| compound | symmetry | system | experiment | functional | remark | computed band gap [eV] |
|---|---|---|---|---|---|---|
| AgGaSSe | #156 | - | AgGaSSe (alloy, I-42d): band gap 2.33 eV (nanostructure, UV-vis absorption edge extrapolation) | PBE+D3 | - | 0.0 |
| cubic diamond (C) | - | - | band gap 5.48 eV (diamond, CVD) | PBE0@PBE | - | 5.9 |
| Y2Sc3GaN6 | Cm | on the lattice of Y2Sc3InN6 | - | DFT-PBEsol | - | 0.4 |
| Ge$_2$SiN$_4$ | #122 | +2% biaxial strain in the (001) plane | - | DFT-PBE | - | 1.9 |
| HfNiGe2Si2 | C2 | - | - | DFT (LDA) | - | 0.0 |
| antiperovskite La$_3$InN | - | +1.2% biaxial strain in the (001) plane | - | MS2 | - | 0.0 |
| RuCo$_2$NiSi$_8$ | #12 | at 12 GPa | - | DFT-PBE | - | 0.0 |
| NbWSSe$_3$ | #156 | - | - | r2SCAN+rVV10 | - | 0.0 |
| Na$_4$Rh$_2$HgSi | #160 | - | - | DFT (LDA) | - | 0.0 |
| Pt4Ge3Si3 | P-6m2 | on the lattice of Pt4Sn3Si3 | - | vdW-DF-C09 | - | 0.0 |
| BaAlSi | #187 | -1.5% biaxial strain in the (0001) plane | - | DFT (r2SCAN) | - | 0.0 |
| cubic TiO$_2$ | #225 | - | TiO2 (phase not stated): band gap 3.0 eV (298 K) | DFT-PBE | - | 1.1 |
| Bi$_4$SbO$_4$I | #12 | - | - | DFT-PBEsol | - | 0.0 |
| ordered Hg$_{0.5}$Zn$_{0.5}$S$_{0.5}$Se$_{0.5}$ | #25 | - | - | hybrid DFT (HSE06) | - | 1.1 |
| GeHfO4 | Cmmm | - | - | PBE+U | - | 1.5 |
| ordered Cd$_{0.5}$Hg$_{0.5}$S | #156 | -2% uniaxial strain along [11-20] | - | HSE03 | - | 0.9 |
| ordered SnS$_{1.5}$Se$_{0.5}$ | #44 | +2.4% uniaxial strain along [100], other dimensions held | - | HSE06@PBE | - | 1.6 |
| ScAlGeO | #166 | - | - | DFT-PBEsol | - | 0.0 |
| B2Te5 | I4/m | - | - | hybrid DFT (HSE06) | - | 1.1 |
| KScTi$_2$O$_6$ | #38 | - | - | HSE03 | - | 3.6 |
| Bi$_3$AlO$_6$ | #146 | -1.5% biaxial strain in the (0001) plane | - | PBE0@PBE | - | 4.3 |
| Ag2CO3 | C2/m | on the lattice of Na2CO3 | unstrained Ag2CO3 (monoclinic, P21/m): band gap 2.5 eV | DFT-PBE | - | 0.6 |
| ScFeGe | P-62m | +1.6% uniaxial strain along [0001] | - | DFT-PBE | - | 0.0 |
| WNb$_2$ | #164 | +1% biaxial strain in the (0001) plane | - | DFT-PBE | - | 0.0 |
| WTi$_3$O$_8$ | #12 | - | - | hybrid DFT (HSE06) | - | 0.0 |
| BaMn$_2$Sb$_2$ | #139 | - | band gap 0.41 eV (tetragonal ThCr2Si2-type, four-probe electrical resistivity) | DFT-PBE | not the ground state | 0.0 |
| Lu$_2$YAlO$_6$ | #87 | on the lattice of Lu2ScAlO6 | - | DFT-PBEsol | - | 3.2 |
| ZrSi$_2$O$_6$ | #5 | - | - | PBE+U | - | 5.2 |
| BaSrHf2O6 | P4/mmm | - | - | DFT (LDA) | - | 3.6 |
| SnWO$_5$ | #107 | at 6 GPa | - | B3LYP | - | 3.9 |
| gamma''-FeN | - | at 6 GPa | - | DFT (r2SCAN) | doubtful | 0.0 |
| ordered W$_{0.5}$Mo$_{0.5}$S$_{0.5}$Se$_{1.5}$ | #156 | +1% uniaxial strain along [11-20] | - | GW (G0W0 from LDA) | doubtful | 1.1 |